Computed values

[r²SCAN] RhCo₂Ni (space group P4/mmm, tetragonal): mean density of states in a window of roughly ±0.2 eV centred on EF = 0.856 states/eV per atom, average Fermi velocity = 3.655 10⁵ m/s, near-EF spin polarization = -58.11 %, maximum site-projected spin moment = 2.029 μB
[MS2] ScHf2Nb (space group Pmm2), -3% biaxial strain in the (001) plane, other dimensions held: mean density of states in a window of roughly ±0.2 eV centred on EF = 0.895 states/eV per atom, average Fermi velocity = 3.063 10⁵ m/s, strain energy = 33.65 meV per atom, mean in-plane stress (negative in compression) = -8.719 GPa
[GGA-PBEsol] Hf₄CN₃ (space group I4/mmm, tetragonal), under 8 GPa pressure: mean density of states in a window of roughly ±0.2 eV centred on EF = 0.251 states/eV per atom
[GGA-PBE] MnP-type platinum monogermanide: mean density of states in a window of roughly ±0.2 eV centred on EF = 0.268 states/eV per atom
[GGA-PBE] ZrPtGe₂ (space group Pmn2₁, orthorhombic), sheared by +4.5% between the [010] and [100] axes: mean density of states in a window of roughly ±0.2 eV centred on EF = 0.407 states/eV per atom, strain energy = 6.641 meV per atom, shear stress component = 2.610 GPa
[PW91] Cs₂AgInI₆ (space group P4/mmm, tetragonal): mean density of states in a window of roughly ±0.2 eV centred on EF = 0.147 states/eV per atom
[rSCAN] NaPb (space group P4/mmm, tetragonal): mean density of states in a window of roughly ±0.2 eV centred on EF = 0.426 states/eV per atom
[r²SCAN] RuIrSi₄ (space group P4/mmm, tetragonal): mean density of states in a window of roughly ±0.2 eV centred on EF = 0.503 states/eV per atom
[GGA-PBEsol] SnSi₄Ge₅ (space group R3m, rhombohedral), uniaxially strained by -0.8% along [0001]: mean density of states in a window of roughly ±0.2 eV centred on EF = 0.065 states/eV per atom, strain energy = 0.673 meV per atom, stress along the uniaxial loading direction (positive for tension) = -1.146 GPa
[rev-vdW-DF2] Pb₂CGe (space group P-6m2, hexagonal) (remark: doubtful: the k-mesh, or the interpolation on it, may be too coarse): mean density of states in a window of roughly ±0.2 eV centred on EF = 0.845 states/eV per atom, average Fermi velocity = 4.711 10⁵ m/s
[DFT-LDA] CuZnO₂ (space group P4mm, tetragonal): mean density of states in a window of roughly ±0.2 eV centred on EF = 0.216 states/eV per atom, average Fermi velocity = 5.453 10⁵ m/s
[DFT-LDA] Nb₂S₃Se (space group P3m1, trigonal): mean density of states in a window of roughly ±0.2 eV centred on EF = 0.884 states/eV per atom
[PBE+D4] AlBAs₂ (space group P-3m1, trigonal): mean density of states in a window of roughly ±0.2 eV centred on EF = 0.338 states/eV per atom
[TPSS] W (space group Im-3m): mean density of states in a window of roughly ±0.2 eV centred on EF = 0.447 states/eV per atom, average Fermi velocity = 8.131 10⁵ m/s, shear modulus (VRH average) = 162.0 GPa, polycrystalline Young's modulus (Hill) = 416.0 GPa, elastic stiffness c11 = 541.3 GPa, elastic stiffness c12 = 211.5 GPa; vs experiment: shear modulus 150 GPa, Young's modulus 410 GPa (bcc, 293 K), C11 523.27 GPa (bcc, single crystal, 300 K, adiabatic), C12 198 GPa (bcc, single crystal, 298 K)
[TPSS] HfNbTi₂Si₄ (space group Pmm2, orthorhombic), under 6 GPa pressure: mean density of states in a window of roughly ±0.2 eV centred on EF = 0.557 states/eV per atom
[SCAN] HfRuNiSi2 (space group I-4m2): mean density of states in a window of roughly ±0.2 eV centred on EF = 0.418 states/eV per atom
[GGA-PBEsol] NiAs-type PtBi (space group P63/mmc): mean density of states in a window of roughly ±0.2 eV centred on EF = 0.458 states/eV per atom, average Fermi velocity = 9.123 10⁵ m/s
[r²SCAN] V2NbTa2C5 (space group Imm2): mean density of states in a window of roughly ±0.2 eV centred on EF = 0.428 states/eV per atom
[rev-vdW-DF2] NbSeTe (space group P-6m2, hexagonal), sheared by +1.5% between the [11-20] and [0001] axes: mean density of states in a window of roughly ±0.2 eV centred on EF = 1.096 states/eV per atom, strain energy = 0.128 meV per atom, shear stress component = 0.119 GPa
[LDA (VWN)] Fe₅Co₃PtNi (space group Amm2, orthorhombic): mean density of states in a window of roughly ±0.2 eV centred on EF = 1.243 states/eV per atom, near-EF spin polarization = -13.55 %, maximum site-projected spin moment = 2.521 μB
[r²SCAN+rVV10] Au₄In₃Sn (space group Pmm2, orthorhombic), uniaxially strained by -2.4% along [001]: mean density of states in a window of roughly ±0.2 eV centred on EF = 0.300 states/eV per atom, stress along the uniaxial loading direction (positive for tension) = -1.275 GPa
[r²SCAN] TaWMo₃Cu (space group R3m, rhombohedral): mean density of states in a window of roughly ±0.2 eV centred on EF = 0.640 states/eV per atom
[GGA-PBE] WNbC₂ (space group R-3m, rhombohedral), fixed TaNbC₂ cell: mean density of states in a window of roughly ±0.2 eV centred on EF = 0.458 states/eV per atom
[optB86b-vdW] TaN (tantalum(III) nitride) (space group Fm-3m, cubic), fixed VN cell: mean density of states in a window of roughly ±0.2 eV centred on EF = 0.309 states/eV per atom, average Fermi velocity = 12.06 10⁵ m/s
[GGA-PBEsol] Ga2NP (space group P3m1), -3.6% biaxial strain in the (0001) plane: mean density of states in a window of roughly ±0.2 eV centred on EF = 0.093 states/eV per atom, strain energy = 31.55 meV per atom, mean in-plane stress (negative in compression) = -9.422 GPa
[DFT-LDA] Ti3V2C2N3 (space group R3m), +3.6% shear strain between [0001] and [1-100]: mean density of states in a window of roughly ±0.2 eV centred on EF = 0.440 states/eV per atom, strain energy = 8.931 meV per atom, shear stress component = 8.923 GPa
[GGA-PBE] NaSr₂OsS₆ (space group Fm-3m, cubic), under 3 GPa pressure: mean density of states in a window of roughly ±0.2 eV centred on EF = 0.888 states/eV per atom
[AM05] MnAu₂ (space group I4/mmm, tetragonal), (001) biaxial strain, ε = -1.5%: mean density of states in a window of roughly ±0.2 eV centred on EF = 0.308 states/eV per atom, average Fermi velocity = 8.131 10⁵ m/s, near-EF spin polarization = -1.39 %, maximum site-projected spin moment = 3.736 μB, strain energy = 3.641 meV per atom, mean in-plane stress (negative in compression) = -2.366 GPa; vs experiment: unstrained MnAu2 (I4/mmm): ordered moment 3.6 μB (powder, for Mn, 0 K, neutron diffraction)
[PW91] CsCl-type LiAg: mean density of states in a window of roughly ±0.2 eV centred on EF = 0.288 states/eV per atom
[GGA-PBE] InScAsI (space group P-6m2, hexagonal): mean density of states in a window of roughly ±0.2 eV centred on EF = 0.368 states/eV per atom
[GGA-PBE] Li₂Pt (space group P6₃/mmc, hexagonal): mean density of states in a window of roughly ±0.2 eV centred on EF = 0.145 states/eV per atom
[GGA-PBE] Nb₃CN₂ (space group R32, rhombohedral): mean density of states in a window of roughly ±0.2 eV centred on EF = 0.429 states/eV per atom